ordered W0.5Mo0.5Se2 (No. 12), 2D sheet, 2 layers by r2SCAN+rVV10 -> computed smallest valence-to-conduction band gap at the same k-point 1.511 eV; vs lab value: bulk W0.5Mo0.5Se2 (alloy, P63/mmc): smallest direct gap = 1.56 eV (optical absorption at room temperature)
1T-PtSe2 (No. 164), 2D sheet, 2 layers by rev-vdW-DF2 -> computed smallest valence-to-conduction band gap at the same k-point 0.857 eV